{"compound": "Ag3AsS3", "space_group": "R3c", "method": "r2SCAN+rVV10", "volume per atom [Å3/atom]": 20.9, "measured": "volume 20.85 Å³/atom (63 K, diffraction)"}
{"compound": "BiHfSbO6", "space_group": "P312", "method": "HSE", "calculated minimum vertical gap between the valence and conduction bands [eV]": 3.77, "ρ [g cm⁻³]": 8.08, "energy relative to the most stable decomposition products [meV per atom]": 68}
{"compound": "Mg4Co2TiO8", "space_group": "I4/mmm", "method": "a study of an altermagnet's splitting in HSE06 (with r2SCAN+U's k-mesh correction)", "remark": "from a coarse k-mesh", "mean altermagnetic spin-splitting energy calculated with the HSE06 hybrid functional [eV]": 0.056}
{"compound": "NdAlO3 perovskite", "space_group": "R-3c", "method": "GGA-PBE", "bulk modulus K [GPa]": 185}
{"compound": "CoNbTe2", "space_group": "Pmna", "method": "r2SCAN+rVV10", "ρ [g cm⁻³]": 7.44, "cohesive energy (E_coh) [eV per atom]": 4.57, "DOS at E_F [per eV per atom]": 0.52}
{"compound": "BaMnO2", "space_group": "P2_1/c", "method": "r2SCAN+U", "calculated minimum vertical gap between the valence and conduction bands [eV]": 1.79}
{"compound": "Cs4EuBeTe4", "space_group": "I222", "method": "GGA-PBE", "ρ [g cm⁻³]": 4.27, "energy relative to the most stable decomposition products [meV per atom]": 34, "cohesive energy (E_coh) [eV per atom]": 2.82}
{"compound": "PrSbTe", "space_group": "Pnma", "method": "GGA-PBE", "ρ [g cm⁻³]": 7.00, "energy relative to the most stable decomposition products [meV per atom]": -88, "DOS at E_F [per eV per atom]": 0.17}
{"compound": "KBrF4", "space_group": "I4/mcm", "method": "DD-r2SCANH with spin-orbit coupling", "excess of the smallest direct bandgap over the fundamental bandgap at the DD-r2SCANH level [eV]": 0.04}
{"compound": "LiCrMo2O8", "space_group": "P2", "method": "r2SCAN+U", "ρ [g cm⁻³]": 4.87, "energy relative to the most stable decomposition products [meV per atom]": 40}
{"compound": "KNaW4O12", "space_group": "P4/mmm", "method": "r²SCAN", "magnetic moment per atom [μB/atom]": 0.00}
{"compound": "BaNiO3", "space_group": "Pm-3m", "method": "r2SCAN+U", "ρ [g cm⁻³]": 6.50, "energy relative to the most stable decomposition products [meV per atom]": 225, "DOS at E_F [per eV per atom]": 0.55}
{"compound": "Sr2CuO4", "space_group": "I4/mmm", "method": "r2SCAN+rVV10, harmonic", "softest optical mode frequency at the Γ point (r2SCAN, negative for an unstable mode) [cm-1]": 129, "largest vibrational wavenumber at the Brillouin-zone centre (r2SCAN, LO shift omitted) [cm-1]": 572, "DFT (r2SCAN) frequency of the lowest-lying period-doubling lattice mode (imaginary taken as negative) [cm-1]": 67, "largest imaginary phonon frequency (r2SCAN, given as negative, 0 if none) [cm-1]": 0, "r²SCAN maximum phonon frequency ω_max [cm-1]": 585, "r²SCAN mean phonon frequency [cm-1]": 289}
{"compound": "NbVW2", "space_group": "Immm", "method": "r²SCAN", "magnetic moment per atom [μB/atom]": 0.00}
{"compound": "double perovskite Sr2VMoO6", "method": "HSE", "E_f [eV per atom]": -2.70}
{"compound": "antifluorite Rb2O", "space_group": "Fm-3m", "system": "start: HSE06", "method": "G₀W₀@HSE06", "minimum direct G0W0 band gap (HSE06 starting point) [eV]": 4.26, "E_g^dir − E_g (HSE06+G0W0) [eV]": 0.66}